First-principles data

Crystal & Space group & Theory & Remark & ΔHf [eV atom⁻¹] & experiment \\
\hline
YIn3AlN5 & R3m, No. 160 & DFT-PBEsol & - & -0.48 & - \\
K2S5 & C2/m, No. 12 & DFT-PBEsol & - & -0.57 & K2S5 (P212121): formation enthalpy -469 kJ/mol, or -0.6944 eV/atom (powder, 298.15 K, National Bureau of Standards selected value from evaluated thermochemical measurements) \\
SnCd2S2Se & I4mm & vdW-DF3-opt2 & doubtful: it includes the strain energy of another functional's geometry & -0.55 & - \\
TaTi2 & Cmmm & DFT (LDA) & doubtful: it includes the strain energy of another functional's geometry & 0.11 & - \\
Sr2ZrO2Te2 & I4/mmm, No. 139 & hybrid DFT (HSE06) & - & -2.42 & - \\
BaCaNH & P63mc, No. 186 & DFT (LDA) & doubtful: it includes the strain energy of another functional's geometry & -0.90 & - \\
Hg6S5Te & C2, No. 5 & DFT-PBEsol & - & -0.18 & - \\
Mo3Hg & Pm-3n, No. 223 & DFT-PBEsol & - & 0.30 & - \\
Cu6SbSn & P-6m2 & DFT (LDA) & doubtful: it includes the strain energy of another functional's geometry & 0.04 & - \\
W2TiSiC4 & P3m1 & DFT (r2SCAN) & - & 0.12 & - \\
Fe5Ga2Sn & I4/mmm & MACE-MPA-0 (machine-learned potential) & doubtful: it relaxed to a cell whose proportions differ from the given one's by over 8% & 0.00 & - \\
MgTiHgGa & Pmmm & DFT-PBEsol & - & -0.27 & - \\